Calculated properties

Crystal	Space group	experiment	Theory	Remark	ω_max(Γ) [cm-1]
Zr8Pt	I4/mmm	-	PET-MAD-S 1.6 (machine-learned potential)	without LO-TO splitting	185
Pb3GaIr4La2	P-4m2	-	SevenNet-0 (machine-learned potential)	doubtful: it relaxed to a cell whose proportions differ from the given one's by over 8%; without LO-TO splitting	164
Hf2CaBa3S8	P-3m1	-	SevenNet-l3i5 (machine-learned potential)	without LO-TO splitting	454
low cristobalite (SiO2)	-	highest zone-centre phonon 1196 cm⁻¹ (powder, infrared spectroscopy)	BEEF-vdW	without LO-TO splitting	1152